Computed values

Task: estimate the DD-r²SCANH result for MgGeO<sub>3</sub> (magnesium metagermanate) (space group R32).
Answer: theoretical electronic band gap 6.33 eV
In the lab, MgGeO3 (Pbca) shows an optical gap of 5.68 eV (polycrystal, 295 K, diffuse reflectance).

Task: estimate the GGA-PBEsol result for Y<sub>4</sub>Ru<sub>4</sub>Ga (space group C2/m) (cell parameters taken from Y<sub>4</sub>Co<sub>4</sub>Ga).
Answer: bulk elastic modulus 144 GPa

Task: estimate the GGA-PBEsol result for BaAu<sub>4</sub>Sn (space group F-43m).
Answer: formation energy per atom -0.38 eV per atom

Task: estimate the PET-OMAD-S (machine-learned potential) result for CsKNa2Mg4As4 (space group I4mm).
Answer: Voigt–Reuss–Hill shear modulus 13.68 GPa, Young's modulus (Voigt–Reuss–Hill average) 34.02 GPa, c<sub>11</sub> 56.89 GPa, c<sub>12</sub> 15.09 GPa, c<sub>13</sub> 12.41 GPa and c<sub>33</sub> 23.62 GPa

Task: estimate the GGA-PBEsol result for Sr3Mg2Ag2Bi4 (space group P-3m1).
Answer: lowest zone-center optical phonon frequency (negative if imaginary) 11.54 cm⁻¹

Task: estimate the LDA (VWN) result for ScGa (space group Pnma) (cell parameters taken from ScSi).
Answer: electronic DOS in a window of about ±0.2 eV centered on the Fermi energy 0.796 states/eV per atom

Q: What does r²SCAN+SOC give for GaAlP<sub>2</sub> (space group P3m1)?
A: The electron band mass is 0.33 m_0.

Q: What does HSE give for CdLa<sub>2</sub>MnO<sub>6</sub> (space group R-3)?
A: The theoretical electronic band gap is 3.42 eV.

Q: What does HSE give for CdMn<sub>3</sub>Se<sub>2</sub>Te<sub>2</sub> (space group R3m) (external pressure of 1 GPa) (remark: not the ground state; doubtful)?
A: The theoretical electronic band gap is 0.93 eV.

Task: estimate the rVV10 result for C<sub>10</sub>H<sub>6</sub>F<sub>6</sub>N<sub>2</sub>O<sub>2</sub> (space group P-1) (external pressure of 6 GPa) (remark: doubtful: the cell isn't fully relaxed).
Answer: electron band mass 1.64 m_0

Q: What does PET-OMAD-S (machine-learned potential) give for Hf<sub>3</sub>SiC (space group Cmcm) (biaxial ε<sub>∥</sub> = -0.8%, (001) plane)?
A: The total energy per atom referenced to zero strain is 1.834 meV atom⁻¹ and the mean in-plane normal stress in the tension-positive convention is -2.282 GPa.

Task: estimate the PET-MAD-S 1.6+D3(BJ) (machine-learned potential) result for CdPbF<sub>6</sub> (space group R-3) (remark: doubtful: the cell is unstable against strain in DFT).
Answer: c<sub>11</sub> -0.86 GPa, c<sub>12</sub> 158.0 GPa, c<sub>13</sub> 45.23 GPa, c<sub>33</sub> 113.0 GPa and c<sub>44</sub> -92.30 GPa

Q: What does MACE-MPA-0 (machine-learned potential) give for monoclinic MgMn3SeSTe2 (space group No. 8)?
A: The bulk elastic modulus is 45 GPa.

Q: What does HSE give for Ag2HgSiSe3Te (space group Cm) (+0.75% biaxial strain in the (010) plane)?
A: The theoretical electronic band gap is 0.76 eV.

Task: estimate the DFT-LDA result for Cd<sub>5</sub>Al<sub>2</sub> (space group I4/mmm) (external pressure of 2.5 GPa).
Answer: V/N 19.0 Å^3/atom

Task: estimate the PET-OMAD-S (machine-learned potential) result for BaRh<sub>3</sub>Cd<sub>2</sub> (space group P6/mmm).
Answer: formation energy per atom -0.06 eV per atom